{"formula": "trigonal sulphur (S)", "sg": "P3221", "expt.": "S (native sulfur, Fddd): band gap = 2.6 eV (approximate)", "xc": "rev-vdW-DF2", "computed band gap [eV]": 1.8}
{"formula": "rhombohedral zinc silicon nitride (ZnSiN2)", "sg": "R3m", "xc": "GGA-PBEsol", "elastic constant C13 [GPa]": 95.60, "elastic constant C33 [GPa]": 369.6, "elastic constant C44 [GPa]": 76.62}
{"formula": "Sr2CrReO6", "sg": "Fm-3m", "expt.": "Sr2CrReO6 (Fm-3m): saturation moment per atom = 0.129 μB (film, magnetometry)", "xc": "GGA-PBE", "remark": "doubtful", "net magnetic moment [μB per atom]": 0.1}
{"formula": "ZrSSe", "case": "sheet", "xc": "r2SCAN+rVV10", "remark": "doubtful", "electron affinity [eV]": 5.2}
{"formula": "rhombohedral SnSb2O6", "sg": "R3", "xc": "SevenNet-l3i5 (machine-learned potential)", "formation energy [eV per atom]": -1.2}
{"formula": "indium monoselenide (InSe)", "case": "isolated sheet, +1% in-plane biaxial strain", "xc": "HSE06 hybrid DFT", "remark": "doubtful: the step to a band edge, which was taken from another method's bands, may not hold here", "computed band gap [eV]": 2.0}
{"formula": "hexagonal silicon dioxide (SiO2)", "sg": "P6222", "case": "at 10 GPa", "xc": "GGA-PBE", "remark": "doubtful", "hole mass (harmonic mean over directions) [m_e]": 2.341}
{"formula": "tetragonal PdCuIn4", "sg": "I422", "xc": "WC", "remark": "doubtful: the k-mesh, or the interpolation on it, may be too coarse", "density of states within about 0.2 eV of the Fermi level [states/eV per atom]": 0.388}
{"formula": "VSnSe4", "case": "isolated sheet", "xc": "GGA-PBEsol", "work function [eV]": 5.4}
{"formula": "WHfO4", "sg": "Cmmm", "case": "at 8 GPa", "xc": "RPBE", "volume [Å³ per atom]": 12}
{"formula": "trigonal SnSi5", "sg": "P3m1", "xc": "SevenNet-0 (machine-learned potential)", "formation energy [eV per atom]": 0.1}
{"formula": "tetragonal MnCo7", "sg": "P4/mmm", "xc": "DFT-LDA", "density of states within about 0.2 eV of the Fermi level [states/eV per atom]": 1.540, "spin polarisation near the Fermi level [%]": -53.50, "largest spin moment on one atom [μB]": 2.426}
{"formula": "hexagonal Pd4InGe", "sg": "P-6m2", "xc": "GGA-PBE", "density of states within about 0.2 eV of the Fermi level [states/eV per atom]": 0.456}
{"formula": "orthorhombic Hf2Zr2TiN5", "sg": "Immm", "case": "(010) plane strained biaxially by -1%", "xc": "PET-OMat-S (machine-learned potential)", "volume [Å³ per atom]": 11}
{"formula": "cubic CuZr", "sg": "Pm-3m", "expt.": "a = 3.256 Å (reference value quoted for comparison with XRD); CuZr (amorphous): density = 7.3 g/cm³", "xc": "GGA-PBE", "lattice constant a [Å]": 3.269, "density [g/cm³]": 7.359, "mean distance to the nearest neighbour [Å]": 2.831}
{"formula": "trigonal In5GaSe5S", "sg": "P3m1", "xc": "PBEsol+D3", "remark": "doubtful: the gap is so narrow that the bands may be inverted", "mean electron effective mass [electron masses]": 0.06}